Hf3 S5 Te1 (space group P31m) by rVV10 (remark: without LO-TO splitting) → highest-frequency Γ mode without LO–TO splitting 305 cm^-1
zirconium hafnium oxide ZrHf₂O₆ (space group Cm) by r2SCAN (remark: without LO-TO splitting) → highest-frequency Γ mode without LO–TO splitting 768 cm^-1
Cd2 S1 Se2 Sn1 (space group P3m1), same cell size and shape as Cd₂ZnSSe₂ by MACE-MPA-0 (machine-learned potential) (remark: without LO-TO splitting) → highest-frequency Γ mode without LO–TO splitting 281 cm^-1
lead chloride PbCl₄ (space group C2/c), P = 3 GPa by PET-MAD-S 1.6+D3(BJ) (machine-learned potential) (remark: without LO-TO splitting) → highest-frequency Γ mode without LO–TO splitting 345 cm^-1
RuRhPtAl₃ intermetallic (space group Amm2), (001)-plane biaxial strain: +3%, cell clamped out of plane by PET-OMAD-S (machine-learned potential) (remark: without LO-TO splitting) → highest-frequency Γ mode without LO–TO splitting 325 cm^-1
BaMgPd₂ intermetallic (space group R3̄m) by r2SCAN (remark: without LO-TO splitting) → highest-frequency Γ mode without LO–TO splitting 270 cm^-1
Lu1 S4 Sb1 (space group C2/c) by r2SCAN (remark: without LO-TO splitting) → highest-frequency Γ mode without LO–TO splitting 362 cm^-1
SiO2 (space group C2221), +2.4% shear strain between [100] and [010] by r2SCAN (remark: without LO-TO splitting) → highest-frequency Γ mode without LO–TO splitting 1257 cm^-1; vs measured: unstrained SiO2 (P42/mnm): highest zone-centre phonon = 966.2 cm⁻¹ (Raman)
V₈Pd intermetallic (space group I4/mmm), P = 1.5 GPa by PBEsol (remark: without LO-TO splitting) → highest-frequency Γ mode without LO–TO splitting 335 cm^-1
YGaO2Te (space group P4mm) by HSE06 (remark: without LO-TO splitting) → highest-frequency Γ mode without LO–TO splitting 511 cm^-1
LaScZn₄ intermetallic (space group P6/mmm) by HSE06 (remark: without LO-TO splitting) → highest-frequency Γ mode without LO–TO splitting 206 cm^-1
Br1 H3 S1 (space group R3m), ε_[11̄00] = +3%, uniaxial by PET-OMat-S+D3(BJ) (machine-learned potential) (remark: without LO-TO splitting) → highest-frequency Γ mode without LO–TO splitting 2106 cm^-1
lead ruthenium fluoride PbRuF₆ (space group R3̄), same cell size and shape as PbMnF₆ by SevenNet-0 (machine-learned potential) (remark: without LO-TO splitting) → highest-frequency Γ mode without LO–TO splitting 533 cm^-1
bismuth sulfide Bi₂S₃ (space group R3̄c), ε_[0001] = +1.6%, uniaxial by r2SCAN (remark: without LO-TO splitting) → highest-frequency Γ mode without LO–TO splitting 287 cm^-1
Cl2 Ga1 I1 (space group P1̄), P = 1 GPa by HSE06+D3 (remark: without LO-TO splitting) → highest-frequency Γ mode without LO–TO splitting 422 cm^-1
cesium aluminum selenide CsAlSe₃ (space group Cc), (001)-plane biaxial strain: +1.6%, cell clamped out of plane by PET-OMAD-S (machine-learned potential) (remark: without LO-TO splitting) → highest-frequency Γ mode without LO–TO splitting 390 cm^-1